Task: estimate the AM05 result for Ag2O in Imma.
Answer: volume 15.9 Å³/atom
When Ag2O (Pn-3m) is measured, the volume is 17.50 Å³/atom (diffraction).

Q: What does r2SCAN+D3(BJ)-ATM give for C7H5NO5 in P-1 ((001) in-plane biaxial strain of +1.5%)?
A: The volume is 9.8 Å³/atom.
In the lab, unstrained C7H5NO5 (P-1) shows a volume of 10.21 Å³/atom (298 K, diffraction).

Task: estimate the MACE-MPA-0 (machine-learned potential) result for Ba3NiO4 in R-3c.
Answer: volume 19.3 Å³/atom

Task: estimate the PBEsol result for ZnVO3 in R-3.
Answer: volume 9.9 Å³/atom

Q: What does PET-OMat-S (machine-learned potential) give for SrTiV2O8 in P-3m1 ((11-20) in-plane biaxial strain of +1.2%)?
A: The volume is 15.5 Å³/atom.

Task: estimate the r2SCAN+D3(BJ) result for C3H5N9 in P-1 (-2% biaxial strain in the (001) plane).
Answer: volume 9.4 Å³/atom
In the lab, unstrained C3H5N9 (P-1) shows a volume of 9.92 Å³/atom (150 K, diffraction).

Q: What does GFN1-xTB (tight binding) give for In4PAs3 in Amm2?
A: The volume is 27.7 Å³/atom.

Task: estimate the vdW-DF-cx result for TlNa2Bi in Pmmn.
Answer: volume 28.5 Å³/atom

Q: What does PBEsol give for D022 NbNi3?
A: The volume is 11.9 Å³/atom.
In the lab, it shows a volume of 12.14 Å³/atom (diffraction).

Q: What does PBEsol give for ordered In0.25Ga0.75P0.25As0.75 in P3m1?
A: The volume is 23.4 Å³/atom.

Q: What does r2SCAN give for LaYbSe2S in Cmc21?
A: The volume is 25.9 Å³/atom.

Task: estimate the HSE06 result for CsRb2RhO4 in I-4m2 (-3% axial strain in the [001] direction).
Answer: volume 20.7 Å³/atom